DFT results

Calculations on SnO2 (P6222) (at 4 GPa) with PBE yield a computed energy band gap of 1.99 eV. As measured, SnO2 (rutile, P42/mnm) at ambient pressure has a band gap of 3.7 eV (0 K).

Calculations on fcc Cu with EAM (force field) yield a G_VRH of 47.96 GPa, a Hill Young's modulus E_H of 128.9 GPa, an elastic tensor component C11 of 170.0 GPa, an elastic tensor component C12 of 121.8 GPa and an elastic tensor component C44 of 75.81 GPa. When it is measured, the shear modulus is 46.4 GPa (annealed), the Young's modulus is 125 GPa (annealed), the C11 is 168 GPa (single crystal, 300 K), the C12 is 121 GPa (single crystal, 300 K) and the C44 is 75.42 GPa (295 K, reviewed average of published adiabatic measurements).

Calculations on HfZrN2 (P4/mmm) with revPBE yield a formation energy per atom of -1.80 eV atom⁻¹.

Calculations on TaInS2 (P-6m2) (+0.5% uniaxial strain along [1-100]) with AM05 yield a density of states within about 0.2 eV of the Fermi energy of 0.313 states/eV per atom and a mean magnitude of the group velocity on the Fermi surface of 5.097 10⁵ m/s.